Comparing methods with experiment: volume

Ge5F12 (P21/c): calculated: r2SCAN+rVV10 14.18 Å³/atom; DFT (r2SCAN) 15.06 Å³/atom | expt.: 15.12 Å³/atom (diffraction)
C6H18FeHgN4Sb2Se5 (P-1): calculated: r2SCAN+rVV10 12.38 Å³/atom | expt.: 12.63 Å³/atom (296 K, diffraction)
C19Cr2Fe3O19Sb2 (P-1): calculated: r2SCAN+rVV10 15.23 Å³/atom | expt.: 16.67 Å³/atom (293 K, diffraction)
RbFeF4 (Pbcm): calculated: r2SCAN+rVV10 14.89 Å³/atom; r2SCAN+U 15.3 Å³/atom | expt.: 15.10 Å³/atom (diffraction)
C16H14 (P21): calculated: r2SCAN+rVV10 8.98 Å³/atom | expt.: 9.25 Å³/atom (100 K, diffraction)
K3NaP2O6F2 (P-3m1): calculated: r2SCAN+rVV10 14.57 Å³/atom; DFT (r2SCAN) 14.93 Å³/atom; hybrid DFT (HSE06) 15.39 Å³/atom | expt.: 15.14 Å³/atom (diffraction)
Li15Si4 (I-43d): calculated: DFT (r2SCAN) 15.77 Å³/atom | expt.: 16.06 Å³/atom (298 K, diffraction)
C40 CrSi2: calculated: DFT-PBEsol 11.59 Å³/atom; DFT-PBE 11.89 Å³/atom; DFT (LDA) 11.32 Å³/atom; SevenNet-0 (machine-learned potential) 11.89 Å³/atom; DFT (r2SCAN) 11.59 Å³/atom | expt.: 12.02 Å³/atom (diffraction)